Computed values

TiAg (space group Pmma), -1.2% biaxial strain in the (010) plane
functional: GGA-PBEsol
density of states within about 0.2 eV of the Fermi energy: 1.098 states/eV per atom
Fermi-surface average of v_F: 3.008 10⁵ m/s
spin polarisation in the vicinity of the Fermi level: -3.54 %
largest local magnetic moment (spin contribution): 0.479 Bohr magnetons
strain energy: 2.015 meV/atom
average in-plane normal stress (+ tensile, − compressive): -1.666 GPa

Gd2Si2O7 (space group C2/m), biaxial ε_∥ = +1.5%, (100) plane
functional: GGA-PBEsol
longest O–neighbour distance in the first coordination sphere: 1.646 angstrom
ε_zz (z normal to the (100) plane): -1.316 %

MoPt2-type VPt2 (space group Immm)
functional: HSE06 hybrid DFT
volume per atom: 14.2 Å3/atom
experiment: volume = 14.39 Å³/atom (diffraction)

Ca3GaO (space group Pm-3m), biaxial ε_∥ = -1.6%, (001) plane
functional: GGA-PBEsol
remark: doubtful: the k-mesh, or the interpolation on it, may be too coarse
volume per atom: 20.9 Å3/atom

Cu2HgPbS4 (space group I-42m), P = 3 GPa
functional: GGA-PBEsol
remark: without LO-TO splitting
highest phonon wavenumber at q = 0 (without LO–TO splitting): 311 cm⁻¹

brookite TiO2 (space group Pbca), +0.8% uniaxial strain along [001]
functional: r2SCAN+D3(BJ)-ATM
strain energy: 0.471 meV/atom
uniaxial stress (tension positive): 1.768 GPa

RbSnInBr4Cl2 (space group C2), -2.4% (001) biaxial strain, out-of-plane dimension fixed
functional: GGA-PBEsol
remark: without LO-TO splitting
highest phonon wavenumber at q = 0 (without LO–TO splitting): 241 cm⁻¹

ScHfIr2 (space group I4/mmm)
functional: PET-OMat-S (machine-learned potential)
formation energy per atom: -0.99 eV/atom

In6NP4As (space group R3)
functional: r2SCAN0
theoretical band gap E_g: 1.36 eV

Ba2Sc2P2O (space group I4/mmm)
functional: GGA-PBEsol
bulk resistivity at room temperature: 64.3 micro-ohm cm

NaCaLaF6 (space group P3), biaxial ε_∥ = -2%, (0001) plane
functional: HSE06 hybrid DFT
theoretical band gap E_g: 9.78 eV

CoPt8 (space group I4/mmm), +0.75% biaxial strain in the (001) plane
functional: r2SCAN+rVV10
density of states within about 0.2 eV of the Fermi energy: 1.030 states/eV per atom
spin polarisation in the vicinity of the Fermi level: -17.78 %
largest local magnetic moment (spin contribution): 2.339 Bohr magnetons
strain energy: 1.399 meV/atom
average in-plane normal stress (+ tensile, − compressive): 1.992 GPa